{"formula": "Pd3Gd", "sg": "#221", "xc": "BLYP", "remark": "in its own antiferromagnetic order", "net magnetic moment μ [μB/atom]": 0.00, "measured": "saturation moment per atom = 1.75 μB (cubic AuCu3 type, 1.8 K, isothermal magnetisation)"}
{"formula": "Sc5Ga3", "sg": "P63/mcm", "xc": "LAK", "net magnetic moment μ [μB/atom]": 0.00}
{"formula": "Cu2CeSi2", "sg": "#139", "xc": "revTPSS", "net magnetic moment μ [μB/atom]": 0.00}
{"formula": "MnGeP2 (manganese germanium diphosphide)", "sg": "#122", "xc": "OFR2", "remark": "in its own antiferromagnetic order", "net magnetic moment μ [μB/atom]": 0.00}
{"formula": "KFeO2", "sg": "Pbca", "xc": "vdW-DF-cx", "remark": "in its own antiferromagnetic order", "net magnetic moment μ [μB/atom]": 0.00}
{"formula": "IrSi3 (iridium trisilicide)", "sg": "#186", "xc": "vdW-DF2", "net magnetic moment μ [μB/atom]": 0.00}
{"formula": "Au2Hf", "sg": "#139", "xc": "AM05", "net magnetic moment μ [μB/atom]": 0.00}
{"formula": "epsilon-iron monosilicide", "sg": "#198", "xc": "BLYP", "net magnetic moment μ [μB/atom]": 0.00, "measured": "FeSi (phase not stated): saturation moment per atom = 0.1 μB (5 K, disordered alloy, per Fe atom, magnetisation measurements)"}
{"formula": "InHfPd2", "sg": "#225", "xc": "SCAN", "net magnetic moment μ [μB/atom]": 0.00}
{"formula": "diyttrium carbide electride", "xc": "PBE0", "net magnetic moment μ [μB/atom]": 0.00}
{"formula": "o-terbium manganite", "xc": "B3LYP", "remark": "in its own antiferromagnetic order; 4f moments left out", "net magnetic moment μ [μB/atom]": 0.00}
{"formula": "Fe2GeO4", "sg": "Fd-3m", "xc": "vdW-DF2", "net magnetic moment μ [μB/atom]": 1.14}
{"formula": "tetragonal iron(II) telluride", "sg": "#129", "xc": "DFT-r2SCAN", "remark": "in its own antiferromagnetic order", "net magnetic moment μ [μB/atom]": 0.00}
{"formula": "In2Eu3P4", "sg": "#58", "xc": "HSEsol", "net magnetic moment μ [μB/atom]": 2.33}
{"formula": "cubic Laves phase Rh2Gd", "xc": "r2SCAN0", "net magnetic moment μ [μB/atom]": 2.27, "measured": "net moment = 2.33 μB/atom (roughly, by magnetic measurements)"}
{"formula": "Cr3B4", "sg": "Immm", "xc": "AM05", "net magnetic moment μ [μB/atom]": 0.00}
{"formula": "Mn3Sn", "sg": "P63/mmc", "xc": "OFR2", "remark": "in its own antiferromagnetic order", "net magnetic moment μ [μB/atom]": 0.00}
{"formula": "AlMnCu2 Heusler alloy", "xc": "optB86b-vdW", "net magnetic moment μ [μB/atom]": 0.87, "measured": "saturation moment per atom = 0.95 μB (moment per Mn)"}
{"formula": "Gd(NO3)(OH)2", "sg": "P21", "xc": "vdW-DF-cx", "remark": "in its own antiferromagnetic order", "net magnetic moment μ [μB/atom]": 0.00}
{"formula": "tetragonal cesium superoxide", "sg": "#139", "xc": "PBE+D3", "net magnetic moment μ [μB/atom]": 0.33}
{"formula": "FeTe2O5Br", "sg": "#14", "xc": "revTPSS", "net magnetic moment μ [μB/atom]": 0.00}
{"formula": "chalcopyrite AgFeSe2", "sg": "I-42d", "xc": "r2SCAN-L", "remark": "in its own antiferromagnetic order", "net magnetic moment μ [μB/atom]": 0.00}
{"formula": "Cu2O(SO4)", "sg": "C2/m", "xc": "r2SCAN+rVV10", "remark": "in its own antiferromagnetic order", "net magnetic moment μ [μB/atom]": 0.00, "measured": "CuS0.5O2.5 (alloy, C2/m): saturation moment per atom = 0.0575 μB (along b, 1.5 K, neutron diffraction)"}
{"formula": "D022 Pt3V", "sg": "#139", "xc": "optB88-vdW", "remark": "in its own antiferromagnetic order", "net magnetic moment μ [μB/atom]": 0.00, "measured": "saturation moment per atom = 0.025 μB (4.2 K, high-field magnetization to 150 kOe)"}